Formula  Symmetry  Method  Result  experimental value
In2Ga5As7  R3m  GFN1-xTB (tight binding)  G$_{VRH}$ 24.42 GPa; Hill-averaged Young's modulus 64.29 GPa; single-crystal elastic constant C11 92.98 GPa; single-crystal elastic constant C12 40.46 GPa; single-crystal elastic constant C13 37.38 GPa; single-crystal elastic constant C33 109.0 GPa  -
NaBSe$_{2}$  Amm2  MACE-MPA-0 (machine-learned potential)  G$_{VRH}$ 10.75 GPa; Hill-averaged Young's modulus 28.29 GPa; highest Γ-point phonon frequency of the simulation cell 763.3 cm^-1; Poisson's ratio from the Hill-averaged bulk and shear moduli 0.316; longitudinal sound speed in the polycrystalline material 3.575 km/s; polycrystalline transverse sound velocity 1.853 km/s  -
HfSi2GeO8  Pm  r²SCAN+rVV10  G$_{VRH}$ 30.56 GPa; Hill-averaged Young's modulus 69.53 GPa; Poisson's ratio from the Hill-averaged bulk and shear moduli 0.138; longitudinal sound speed in the polycrystalline material 3.916 km/s; polycrystalline transverse sound velocity 2.538 km/s  -
SnSiO4  I-4m2  rigid-ion Morse (force field)  G$_{VRH}$ 39.12 GPa; Hill-averaged Young's modulus 110.4 GPa; single-crystal elastic constant C11 335.6 GPa; single-crystal elastic constant C12 148.2 GPa; single-crystal elastic constant C13 157.2 GPa; single-crystal elastic constant C33 269.8 GPa  -
wurtzite zinc telluride  P6$_{3}$mc  Stillinger-Weber (force field)  G$_{VRH}$ 20.11 GPa; Hill-averaged Young's modulus 53.35 GPa; single-crystal elastic constant C11 79.44 GPa; single-crystal elastic constant C12 38.49 GPa; single-crystal elastic constant C13 35.94 GPa; single-crystal elastic constant C33 81.78 GPa  ZnTe (F-43m): shear modulus = 23.4 GPa; ZnTe (zincblende, F-43m): Young's modulus = 64 GPa (isotropic polycrystal average)
InGa4As5  I-4m2  SevenNet-l3i5 (machine-learned potential)  G$_{VRH}$ 28.02 GPa; Hill-averaged Young's modulus 72.24 GPa; single-crystal elastic constant C11 98.53 GPa; single-crystal elastic constant C12 30.58 GPa; single-crystal elastic constant C13 43.14 GPa; single-crystal elastic constant C33 82.97 GPa  -
BaSb$_{2}$  P6/mmm  PET-MAD-S 1.6 (machine-learned potential)  G$_{VRH}$ 11.82 GPa; Hill-averaged Young's modulus 31.88 GPa; single-crystal elastic constant C11 69.06 GPa; single-crystal elastic constant C12 52.31 GPa; single-crystal elastic constant C13 10.59 GPa; single-crystal elastic constant C33 51.02 GPa  -
ordered Ta$_{0.6}$Nb$_{0.4}$C  C2/m  PET-OMat-S (machine-learned potential)  G$_{VRH}$ 171.1 GPa; Hill-averaged Young's modulus 432.2 GPa; Poisson's ratio from the Hill-averaged bulk and shear moduli 0.263; longitudinal sound speed in the polycrystalline material 6.782 km/s; polycrystalline transverse sound velocity 3.844 km/s; Debye temperature from elastic constants 566.8 K  -